Computed values

orthorhombic SrMg2Pd in Cmcm | r²SCAN | volume per atom: 25.4 Å^3/atom
tetragonal KBiPd2O4 in P4/mmm | r2SCAN+rVV10 | volume per atom: 14.1 Å^3/atom
tetragonal Sr9Mn2Bi6O2 in P4mm | r²SCAN | volume per atom: 32.2 Å^3/atom
tetragonal Sc5Fe2Sb in I4/mcm | GGA-PBE | volume per atom: 20.6 Å^3/atom
hexagonal calcium difluoride in P63/mmc | GGA-PBE | volume per atom: 12.9 Å^3/atom; vs observed: CaF2 (Fm-3m): volume = 13.59 Å³/atom (diffraction)
Nb3CN2 in P-3m1 | GGA-PBE | volume per atom: 11.0 Å^3/atom
cubic LuPt2 in Fd-3m | r²SCAN | volume per atom: 18.1 Å^3/atom
orthorhombic Hg2OF2 in Cmcm | r²SCAN | volume per atom: 14.4 Å^3/atom